{"formula": "CsRbPtCl6", "sg": "F-43m", "case": "at 3 GPa", "xc": "GLLB-SC", "calculated smallest direct gap [eV]": 3.043}
{"formula": "zirconium orthogermanate", "sg": "I-4m2", "xc": "r²SCAN", "volume [Å³ per atom]": 12.5, "experiment": "ZrGeO4 (I41/a): volume = 10.41 Å³/atom (diffraction)"}
{"formula": "Ti3AlN", "sg": "Pm-3m", "case": "+3% strain along [110], no Poisson relaxation", "xc": "MACE-MPA-0+D3(BJ) (machine-learned potential)", "remark": "without LO-TO splitting", "highest zone-center phonon [cm⁻¹]": 512}
{"formula": "TeF4", "sg": "P212121", "case": "+4.5% shear strain between [001] and [010]", "xc": "PBE+D3(BJ)", "mean distance to the nearest neighbour [Å]": 1.961, "shortest distance from Te to its first shell of neighbours [Å]": 1.882, "longest distance from Te to its first shell of neighbours [Å]": 2.221}
{"formula": "Zr4N4SO", "sg": "Cm", "xc": "GGA-PBE", "volume [Å³ per atom]": 17.2}
{"formula": "PbSi5C3Ge3", "sg": "P3m1", "xc": "SevenNet-0 (machine-learned potential)", "remark": "doubtful: it relaxed to a cell whose proportions differ from the given one's by over 8%", "formation energy [eV per atom]": 0.40}
{"formula": "orthorhombic tin(II) selenide", "sg": "Pnma", "case": "+1.5% axial strain in the [010] direction", "xc": "rev-vdW-DF2", "calculated smallest direct gap [eV]": 0.741, "experiment": "unstrained SnSe (orthorhombic, Pnma): smallest direct gap = 1.2 eV (300 K)"}
{"formula": "zirconium orthosilicate", "sg": "R-3m", "xc": "rigid-ion Morse (force field)", "volume [Å³ per atom]": 23.9, "experiment": "ZrSiO4 (I41/amd): volume = 10.90 Å³/atom (diffraction)"}
{"formula": "BaPbZr2O6", "sg": "Pmm2", "case": "+3% biaxial strain parallel to (010), zero out-of-plane strain", "xc": "GGA-PBE", "energy relative to the unstrained cell [meV/atom]": 20.24, "mean in-plane stress, positive in tension [GPa]": 6.505}
{"formula": "InCu7O4", "sg": "C2/m", "case": "+2.25% biaxial strain in the (001) plane", "xc": "GGA-PBEsol", "energy relative to the unstrained cell [meV/atom]": 1.579, "mean in-plane stress, positive in tension [GPa]": 0.833}
{"formula": "B4 zinc(II) oxide", "xc": "r²SCAN", "volume [Å³ per atom]": 11.8, "experiment": "volume = 11.90 Å³/atom (293 K, diffraction)"}
{"formula": "PbSiGe2", "sg": "P-4m2", "case": "(001) in-plane biaxial strain of -0.5%", "xc": "r²SCAN", "density of states within about 0.2 eV of the Fermi level [states/eV per atom]": 0.060, "energy relative to the unstrained cell [meV/atom]": 0.492, "mean in-plane stress, positive in tension [GPa]": -0.522}
{"formula": "NaAlTe2", "sg": "I4/mcm", "case": "(001) in-plane biaxial strain of -1.5%", "xc": "HSE06@PBE", "calculated band gap [eV]": 1.85}
{"formula": "Ba2SrTi3O9", "sg": "P4mm", "xc": "GGA-PBEsol", "volume [Å³ per atom]": 12.5}
{"formula": "Fe4C", "sg": "Pm-3m", "case": "magnetic ordering: ferromagnetic", "xc": "rSCAN", "density of states within about 0.4 eV of the Fermi level [states/eV per atom]": 0.786, "spin polarisation near the Fermi level [%]": -37.02, "largest spin moment on one atom [μB]": 3.114}
{"formula": "fcc copper", "case": "(110) in-plane biaxial strain of +1.5%", "xc": "GGA-PBEsol", "calculated band gap [eV]": 0.00, "experiment": "unstrained Cu (Fm-3m): band gap = 0 eV (a metal, no gap)"}
{"formula": "YLuSe2F2", "sg": "R-3m", "xc": "HSE06@PBE", "calculated band gap [eV]": 2.78}
{"formula": "ZrTi6N7", "sg": "C2/m", "xc": "GGA-PBE", "density of states within about 0.4 eV of the Fermi level [states/eV per atom]": 0.408}
{"formula": "SnPbGeSi3N8", "sg": "Pm", "case": "(001) in-plane biaxial strain of -2%", "xc": "GGA-PBE", "electron effective mass [electron masses]": 0.37}
{"formula": "Zr2SiN3", "sg": "P-3m1", "xc": "GGA-PBEsol", "lowest optical phonon at the zone centre (negative if imaginary) [cm⁻¹]": 146.4}
{"formula": "boron nitride", "sg": "P-6m2", "case": "(0001) in-plane biaxial strain of +2%", "xc": "GFN1-xTB (tight binding)", "lowest optical phonon at the zone centre (negative if imaginary) [cm⁻¹]": 13.76}
{"formula": "MoAg", "sg": "Cmmm", "xc": "TPSS", "formation energy [eV per atom]": 0.50}
{"formula": "cadmium(II) chloride", "sg": "Pnnm", "case": "fixed CaCl2 cell", "xc": "HSE", "calculated band gap [eV]": 3.61, "experiment": "unstrained CdCl2 (R-3m): band gap = 6.4 eV (single crystal, near-normal-incidence reflectance)"}
{"formula": "carbon dioxide", "sg": "C2/c", "xc": "r²SCAN", "calculated band gap [eV]": 7.69}